{"compound": "ReSe3TeW", "space_group": "Pmn2_1, #31", "method": "rev-vdW-DF2", "mean atomic volume [Å³ per atom]": 22.3}
{"compound": "β-nickel monoaluminide", "observed": "volume = 11.96 Å³/atom (diffraction)", "method": "GGA-PBEsol", "mean atomic volume [Å³ per atom]": 11.7}
{"compound": "HgPb3SeTe3", "space_group": "Amm2, #38", "method": "LDA", "mean atomic volume [Å³ per atom]": 30.9}
{"compound": "SnPb3Se2Te2", "space_group": "Fmm2", "method": "LDA", "mean atomic volume [Å³ per atom]": 29.7}
{"compound": "CdS2Se2Zn3", "space_group": "Amm2, #38", "method": "vdW-DF3-opt1", "mean atomic volume [Å³ per atom]": 22.2}
{"compound": "AgCuFr2O4", "space_group": "Amm2, #38", "method": "GGA-PBEsol", "mean atomic volume [Å³ per atom]": 23.6}
{"compound": "Al5Pt2Rh3", "space_group": "P4/mmm, #123", "method": "MACE-MPA-0 (machine-learned potential)", "mean atomic volume [Å³ per atom]": 14.0}
{"compound": "CaLuRh2", "space_group": "P4/mmm, #123", "method": "OFR2", "mean atomic volume [Å³ per atom]": 18.8}
{"compound": "Ba4N2BrI", "space_group": "R-3m", "method": "LDA", "mean atomic volume [Å³ per atom]": 28.4}
{"compound": "BaSrCd4In2Ga2", "space_group": "Amm2", "method": "LDA", "mean atomic volume [Å³ per atom]": 24.3}
{"compound": "In3PAsSb", "space_group": "Cm", "method": "r²SCAN", "mean atomic volume [Å³ per atom]": 29.6}
{"compound": "Au2Ti", "space_group": "I4/mmm, #139", "observed": "volume = 16.74 Å³/atom (diffraction)", "method": "MACE-MPA-0 (machine-learned potential)", "mean atomic volume [Å³ per atom]": 17.2}